MACE-MPA-0 (machine-learned potential) run on Ba4Sn3O10 (I4/mmm) finished: formation energy per atom = -2.39 eV atom⁻¹
optB88-vdW run on BaPtInSn2 (Imm2), +1.6% biaxial strain in the (001) plane finished: mean atomic volume = 28.1 A^3/atom
WC run on MgCdO2 (R-3m) finished: computed bandgap = 1.36 eV
GGA-PBEsol run on rhombohedral SnGe3S2Se2 (R3m, No. 160), under biaxial strain of -1.5% in the (0001) plane finished: mean atomic volume = 21.4 A^3/atom
DFT-LDA run on cubic Sn3P4 (P-43m, No. 215) finished: mean atomic volume = 23.4 A^3/atom
GGA-PBEsol run on tetragonal SnAu2Ti (P4/mmm, No. 123) finished: elastic-constant Debye temperature TD = 232.8 K
r²SCAN run on triclinic Bi4O7 (P-1, No. 2), under biaxial strain of -1% in the (001) plane finished: computed lowest direct bandgap = 1.624 eV; vs lab value: unstrained Bi4O7 (P-1): band gap 1.89 eV (optical gap quoted from earlier work)
GGA-PBEsol run on rhombohedral TlK2AsF6 (R3, No. 146) (remark: doubtful: the cell is unstable against strain in DFT) finished: elastic modulus C11 = 34.74 GPa, elastic modulus C12 = 40.04 GPa, elastic modulus C13 = 14.97 GPa, elastic modulus C33 = 18.76 GPa, elastic modulus C44 = 7.52 GPa
HSE run on tetragonal Ga3CuP2Se2 (P-4m2, No. 115) finished: lowest zone-center optical phonon frequency (negative if imaginary) = 60.68 cm⁻¹
DFT-LDA run on tetragonal InAl2Rh3 (P4/mmm, No. 123) finished: mean density of states in a window of roughly ±0.2 eV centred on EF = 0.293 states/eV per atom
vdW-DF-C09 run on rhombohedral TlRbTe (R3m, No. 160) finished: hole eff. mass (directional harmonic avg.) = 0.688 mₑ
HSE06+D3(BJ) run on tetragonal CeNI (P4/nmm, No. 129) finished: mean atomic volume = 22.8 A^3/atom